DFT results

RuFeSi in Cmcm / HSE06 / electronic density of states near the Fermi level (within about 0.4 eV): 0.372 states/eV per atom / spin polarisation of the electronic states near the Fermi level: -38.48 % / maximum local spin moment: 3.124 Bohr magnetons
CoCrO$_{4}$ in Cmcm / HSE06 / net magnetic moment μ: 0.50 μB/atom
BaCaNi in P2$_{1}$/m, (010) facet, film 4.2 angstroms in thickness / PET-OMat-S (machine-learned potential) / surface energy σ: 0.45 J m-2
MgCd3HgTe5 in Cm / r2SCAN / separation of the closest pair of atoms: 2.796 angstrom
LaIrRhAs2 in P4/nmm, (100) surface, 8.6 Å film / HSE06 (remark: doubtful: it includes the strain energy of another functional's geometry) / surface energy σ: 1.06 J m-2
NbZn$_{2}$Al in P4/mmm, neutral Nb vacancy (V$_{\mathrm{Nb}}$), 32-atom supercell / r2SCAN / electronic density of states near the Fermi level (within about 0.4 eV): 0.220 states/eV per atom
L21 FeCo$_{2}$Ge / r2SCAN / electronic density of states near the Fermi level (within about 0.4 eV): 0.232 states/eV per atom / spin polarisation of the electronic states near the Fermi level: 30.38 % / maximum local spin moment: 3.143 Bohr magnetons
Ba$_{2}$Mg$_{6}$In in C2/m, (100) facet, film 10.6 angstroms in thickness / optB88-vdW (remark: doubtful: it includes the strain energy of another functional's geometry) / surface energy σ: 0.52 J m-2
In$_{2}$AlN$_{2}$P in C2 / HSE06 / electronic density of states near the Fermi level (within about 0.4 eV): 0.052 states/eV per atom
MnAl$_{5}$ in P$\bar{6}$2m, neutral O interstitial defect (O$_{\mathrm{i}}$), 36-atom supercell / LDA (remark: doubtful: the moment doesn't fit the electron count, so bands are partly filled on this k-mesh) / cell spin magnetic moment: 0.741 Bohr magnetons / maximum local spin moment: 1.392 Bohr magnetons
W$_{7}$Mo in R$\bar{3}$m, neutral Mo vacancy (V$_{\mathrm{Mo}}$), 32-site supercell, μ_Mo at the Mo-rich limit / r2SCAN (remark: doubtful) / ΔE$_{f}$: 3.42 eV
Sc$_{2}$Ga$_{3}$AlN$_{6}$ in C2/m / mBEEF / calculated lowest direct band-gap energy E$_{dir}$: 2.316 eV
ScCo$_{4}$Al$_{8}$ in Immm, Cd dopant on an Al site (Cd$_{\mathrm{Al}}$) (next to 5 Al, 4 Co and 1 Sc), 1-in-16 replacement / PBEsol (remark: doubtful: it relaxed to a cell whose proportions differ from the given one's by over 8%) / electronic density of states near the Fermi level (within about 0.4 eV): 0.707 states/eV per atom
TiVMoCo in P4mm, (110) facet, film 8.5 angstroms in thickness / LDA / electronic density of states near the Fermi level (within about 0.2 eV): 1.158 states/eV per atom
Sr$_{2}$LaInTe$_{4}$ in P2/m, neutral Sr vacancy (V$_{\mathrm{Sr}}$) (site 2 of 2), relative to the pure elements, supercell of 32 atoms / TM (remark: doubtful: it includes the strain energy of another functional's geometry) / ΔE$_{f}$: 3.87 eV
scheelite-type CaMoO4 in I41/a, (001) surface, 8.5 Å film / r2SCAN / calculated lowest direct band-gap energy E$_{dir}$: 3.757 eV [expt.: bulk CaMoO4 (tetragonal scheelite, I41/a): band gap 3.79 eV (powder, UV-vis diffuse reflectance)]
Mo$_{2}$S$_{2}$SeTe, Sb dopant on a S site (Sb$_{\mathrm{S}}$) (site 1 of 2) in a sheet, 1-in-12 replacement / PBEsol (remark: doubtful) / vacuum work function: 4.91 eV
SnSi$_{2}$Se$_{6}$ in C2/c / HSE06 / average volume per atom: 28.4 Å³/atom
YTi$_{2}$Fe$_{9}$ in R$\bar{3}$m, neutral Fe vacancy (V$_{\mathrm{Fe}}$) (6-fold site), 36-atom supercell / r2SCAN (remark: doubtful) / mean outward relaxation of the nearest neighbours around the defect: -0.129 angstrom / maximum host-atom displacement Δr$_{max}$: 0.159 angstrom
half-Heusler TiIrAs in F-43m / HSE06 / electron effective mass: 0.28 m_e
high-pressure delta-V$_{2}$O$_{5}$ / HSE06 / calculated maximum gap around the Fermi energy: 2.633 eV / calculated gap between the highest occupied and lowest unoccupied levels: 2.633 eV [expt.: V2O5 (Pmmn): optical gap 2.31 eV (powder, diffuse reflectance)]
Ta$_{8}$Co in I4/mmm / PBEsol / average volume per atom: 16.8 Å³/atom
Sc$_{3}$Rh$_{4}$Ga in R$\bar{3}$m / optPBE-vdW (remark: doubtful: the average over energy may be far from the value at the Fermi level itself, and can even change the other way) / electronic density of states near the Fermi level (within about 0.4 eV): 0.361 states/eV per atom
ScPt9Sn2 in P4/mmm, neutral Sc-on-Sn antisite, 24-atom cell, from the pure elements / SevenNet-l3i5 (machine-learned potential) / ΔE$_{f}$: -2.65 eV